DFT results

- beta-germanium(IV) nitride (space group P6_3/m, #176): HSE06@PBE calculated smallest direct gap 3.285 eV
- NaRbSeO4 (space group P-3m1, #164): HSE06@PBE calculated smallest direct gap 5.617 eV
- PtPdSn8 (space group C222), +2% uniaxial strain along [100]: DFT-PBEsol longest distance from Sn to its first shell of neighbours 2.810 Å, mean transverse strain -0.599 %
- GeP (germanium phosphide), two-dimensional (2D) nanosheet: hybrid DFT (HSE06) ionization energy 6.01 eV
- H4MgZnO4 (space group C2/m): LDA+U (remark: without LO-TO splitting) top optical phonon 3624 cm-1
- A15 trivanadium silicide: SevenNet-l3i5 (machine-learned potential) longitudinal speed of sound in a polycrystal 6.585 km/s, transverse speed of sound in a polycrystal 3.046 km/s, elastic Debye temperature 433.9 K; vs expt.: longitudinal speed of sound = 7.116 km/s (ultrasonic), transverse speed of sound = 3.819 km/s (ultrasonic), Debye temperature = 500 K (A15, 293 K, calorimetric)
- SnHfSiO6 (space group P2221), P2221 order with 100% unlike pairs: MACE-MPA-0 (machine-learned potential) volume 20.2 Å³/atom
- perovskite-type Rh3GdB, uniaxial strain ∥ [001]: -1.2%: DFT-PBE density of states within about 0.2 eV of the Fermi level 0.680 states/eV per atom, spin polarisation near the Fermi level 0.79 %, largest spin moment on one atom 7.042 μB